monoclinic Ca4La2Ga5Hf2Si4BO28 [No. 5] was studied in DFT-HSE06, where its density equals 4.97 g/cm³ and its energy above competing phases equals 33 meV/atom. Li4BeO3 [Cccm] was studied in DFT-r2SCAN, where its volume equals 8.0 Å³/atom. Within DFT-r2SCAN, monoclinic Ca2WTeO8 [No. 3] is found to have a net magnetic moment of 0.00 μB/atom. orthorhombic GeSeS [No. 59] was studied in DFT-r2SCAN, where its formation energy equals -0.30 eV/atom. The (115) surface of Mg3CuAu9Zn7 [Pmmm] was studied in the study of adsorption in HSE06+D4 (starting from r²SCAN's structures), where its adsorption energy of H by HSE06+D4 equals -0.05 eV, its adsorption energy of CO by HSE06+D4 equals -0.61 eV and its adsorption energy of H less that of CO by HSE06+D4 equals 0.55 eV. Within r²SCAN+rVV10, the (100) face of monoclinic YHfZrO5Cl [No. 14] is found to have a surface energy of 0.20 J/m2. Cu2CdSiS4 [I-42m] was studied in DFT-HSE06, where its calculated band gap equals 2.31 eV. In the lab, Cu2CdSiS4 (Pmn21) shows an optical gap of 2.52 eV (at an unstated temperature, by diffuse reflectance spectroscopy). The (10-11) face of hexagonal HfTaMn4 [No. 187] was studied in DFT-r2SCAN, where its surface energy equals 2.43 J/m2. cubic PdSbAs [No. 198] was studied in DFT-r2SCAN, where its density equals 8.13 g/cm³, its energy above competing phases equals 11 meV/atom, its cohesive energy equals 3.50 eV/atom and its states at Fermi level equals 0.25 per eV per atom. The (150) face of orthorhombic La2SnO [No. 63] was studied in DFT-r2SCAN, where its work function equals 2.81 eV. V3(PO4)2 [P21/c] was studied in DFT-HSE06, where its calculated band gap equals 3.31 eV. Within DFT-r2SCAN, the (10-10) face of hexagonal Y3Ge5 [No. 190] is found to have a work function of 3.84 eV. triclinic Ba16CrV7F48 [No. 2] was studied in r²SCAN+U (remark: the magnetic order is undecided), where its net magnetic moment equals 0.01 μB/atom. cubic In2Sn2O7 [No. 227] was studied in DFT-r2SCAN, where its density equals 7.17 g/cm³, its energy above competing phases equals 100 meV/atom and its cohesive energy equals 4.60 eV/atom. Within DFT-HSE06, monoclinic Hg2ScIn3Sn2S12 [No. 12] is found to have a calculated band gap of 1.93 eV. Within band alignment in G0W0 (on r²SCAN's bands), the (101) surface of GaAsO4 [P2/c] is found to have an ionisation energy by G0W0 of 10.25 eV and an electron affinity by G0W0 at the most stable face of 3.76 eV.